Q: What does GW (G0W0@PBE) give for wurtzite CdS (P63mc)?
A: The computed Eg (direct) is 2.040 eV.
In the lab, it shows a band gap of 2.42 eV (wurtzite, at Γ).

Q: What does EV93 give for barium metaniobate (BaNb2O6) (Pmma) ((010) plane strained biaxially by +0.8%)?
A: The computed Eg (direct) is 2.649 eV.
When unstrained BaNb2O6 (C2221) is measured, the band gap is 3.84 eV (powder, diffuse reflectance).

Q: What does HSE06+D3 give for C4H10N2O2 (Pnma)?
A: The computed Eg (direct) is 6.172 eV and the hole conductivity effective mass (directional harmonic mean) is 3.446 m₀.

Task: estimate the DD-PBE0 result for La3NbO7 (Cmcm).
Answer: computed Eg (direct) 4.889 eV